{"compound": "LaPdP (lanthanum palladium phosphide)", "space_group": "P6₃/mmc, hexagonal", "system": "(112̄0) face, thickness t = 4.2 Å", "method": "HSE06 hybrid DFT", "ionization potential [eV]": 3.9}
{"compound": "SnO", "space_group": "P212121", "experimental value": "SnO (P4/nmm): volume = 17.46 Å³/atom (diffraction)", "method": "MACE-MPA-0 (machine-learned potential)", "atomic volume [Å³/atom]": 21}
{"compound": "YTaO₄ (yttrium tantalum oxide)", "space_group": "I4₁md, tetragonal", "system": "(110) face, thickness t = 7.3 Å", "experimental value": "bulk YTaO4 (phase not stated): optical gap = 5.0 eV (luminescence excitation spectrum)", "method": "sX-LDA", "calculated Eg [eV]": 4.9}
{"compound": "RbPO2H2", "space_group": "Pnma", "method": "DFT-LDA", "calculated largest spacing between adjacent energy levels near the Fermi level [eV]": 4.902, "calculated E_gap (HOMO-LUMO) [eV]": 4.902}
{"compound": "Al₂Si₂O₇", "space_group": "C2/m, monoclinic", "method": "GGA-PBEsol", "electron effective mass m* [mₑ]": 0.41}
{"compound": "SnGe₁₁ (tin germanide)", "space_group": "P1, triclinic", "method": "r2SCAN meta-GGA", "DOS within ~0.4 eV of EF [states/eV per atom]": 0.029}
{"compound": "Pd₃AsSe", "space_group": "C2/m, monoclinic", "system": "(001) face, thickness t = 19.2 Å", "method": "GGA-PBEsol", "surface energy per unit area [J/m2]": 0.6}
{"compound": "Ga5AlAs2Sb4", "space_group": "Pmm2", "system": "neutral As-on-Ga antisite (site 1 of 5), 24-atom cell, from the pure elements", "method": "GGA-PBEsol", "energy of formation [eV]": 1.5}
{"compound": "Pd₇Te (palladium telluride)", "space_group": "Fm3̄m, cubic", "system": "neutral Te-site vacancy (V_Te), 32 atoms/cell", "method": "HSE06 hybrid DFT", "DOS within ~0.4 eV of EF [states/eV per atom]": 1.010}
{"compound": "TiCo₂Si (titanium cobalt silicide)", "system": "(110)-cut slab, about 8 Å thick, with iron in place of the outermost cobalt", "method": "HSE06 hybrid DFT", "calculated Eg [eV]": 0.0}
{"compound": "Ti₂MoSb (titanium molybdenum antimonide)", "space_group": "P4/mmm, tetragonal", "system": "(110) face, thickness t = 12.0 Å", "method": "GGA-PBEsol", "DOS within ~0.2 eV of EF [states/eV per atom]": 0.872}
{"compound": "BaMn₂Ge₂ (barium manganese germanide)", "space_group": "I4/mmm, tetragonal", "system": "(100) face, thickness t = 4.0 Å", "method": "HSE06 hybrid DFT", "net magnetic moment μ [μ_B/atom]": 1.6}
{"compound": "CaTlBr3", "space_group": "P21/m", "system": "sheet, 2 layers", "method": "HISS+SOC", "calculated Eg [eV]": 4.7}
{"compound": "Ti₂TeSe₆", "space_group": "C2/m, monoclinic", "system": "two-dimensional (2D) nanosheet, 2-layer", "method": "HSE12", "ionization potential [eV]": 5.7}
{"compound": "BiSbS₃", "space_group": "C2/m, monoclinic", "method": "HSE06+D3", "cell length a [angstrom]": 14.45, "lattice constant b [angstrom]": 3.828, "lattice parameter c [angstrom]": 9.506, "density ρ [g/cm3]": 5.412, "average nearest-neighbor distance [angstrom]": 2.512, "conventional unit cell angle β [°]": 95.00}
{"compound": "TaNb2W6Al3", "space_group": "Immm", "method": "r2SCAN meta-GGA", "B0 [GPa]": 224}